Computed values

| Compound | Space group | System | Method | Remark | Result | experimental value |
|---|---|---|---|---|---|---|
| Zr2CoSi2 | C2/m | +0.8% uniaxial strain along [010] | LDA | - | density of states within about 0.2 eV of the Fermi level 0.724 states/eV per atom | - |
| LaAgPt2Zn2 | Cccm | - | PET-OMAD-S (machine-learned potential) | - | energy of formation -0.61 eV/atom | - |
| Fe<sub>2</sub>YMg<sub>2</sub> | I4/mmm, tetragonal | - | r2SCAN | without LO-TO splitting | top optical phonon 311 cm-1 | - |
| TiNa<sub>2</sub>Cs<sub>2</sub>Te<sub>4</sub> | C222, orthorhombic | - | LDA | - | energy of formation -0.92 eV/atom | - |
| SnGe<sub>7</sub>C<sub>2</sub> | I-4m2, tetragonal | - | r2SCAN | - | energy of formation 0.55 eV/atom | - |
| SnPd<sub>2</sub>Rh | P4/mmm, tetragonal | - | MACE-MPA-0 (machine-learned potential) | without LO-TO splitting | top optical phonon 192 cm-1 | - |
| AuKSe<sub>2</sub> | P4/mbm, tetragonal | -3% biaxial strain in the (100) plane, other dimensions held | r2SCAN | - | mean distance to the nearest neighbour 2.701 Å; shortest distance from K to its first shell of neighbours 3.379 Å; longest distance from K to its first shell of neighbours 3.889 Å | - |
| A15 niobium stannide | - | - | PBEsol | - | volume 18.2 Å³/atom | volume 18.42 Å³/atom (diffraction) |